Simulation summary

CdS2Zn (space group #156), +2% equibiaxial strain in (0001) by r2SCAN → strain component in the direction normal to (0001) -1.489 %
CdNa2S4Sn (space group #82), +1.12% [110]/[001] shear strain by r2SCAN → strain-induced change in total energy 0.175 meV atom⁻¹, shear stress 0.188 GPa
Br2I2OTlW (space group #12) by rVV10 → formation energy from the elements -1.09 eV/atom
BGaInP3 (space group #156) by PBEsol → bulk modulus B0 88 GPa
CsLaTe3Zn (space group #63) by PBEsol → volume 37.6 Å3/atom [expt.: volume = 37.97 Å³/atom (153 K, diffraction)]
Mg2Na2PSb (space group #99) by PBEsol → Debye temperature ΘD from the average sound velocity 300.0 K
Be2Cd2S3Se (space group #38), pressurized to 10 GPa by MACE-MPA-0 (machine-learned potential) → volume 18.1 Å3/atom
Cu2P2Zr (space group #164), cell parameters taken from Cu2ZrAs2 by HSE06 → theoretical Eg 0.00 eV
CdS2Te3Zn4 (space group #8) by DD-PBE0 → theoretical Eg 1.84 eV
CsHgNaTe2 (space group #119) by HSE06 → frequency of the lowest Γ-point optical mode (negative values denote imaginary frequencies) 37.69 1/cm
GeNi2Si5Sr2 (space group #38) by MACE-MPA-0 (machine-learned potential) → volume 17.8 Å3/atom
Ba2Bi2S5 (space group #12) by HSE06 → theoretical Eg 2.02 eV
BrClHg2I4 (space group #1) by HSE06+D3 → highest phonon frequency at q = 0 for the cell used in the calculation 321.3 1/cm, mixing energy relative to HgI2Cl and HgI2Br in the P1 structure 0.810 meV atom⁻¹
HfO2Sn3Zr4 (space group #69) by MACE-MPA-0 (machine-learned potential) → frequency of the lowest Γ-point optical mode (negative values denote imaginary frequencies) -41.55 1/cm
HfO4Ti (space group #109) by PET-OMat-S+D3(BJ) (machine-learned potential) (remark: without LO-TO splitting) → highest-frequency Γ mode without LO–TO splitting 800 1/cm
Al3Cu (space group #129) by LDA → density of states within about 0.2 eV of the Fermi energy 0.328 states/eV per atom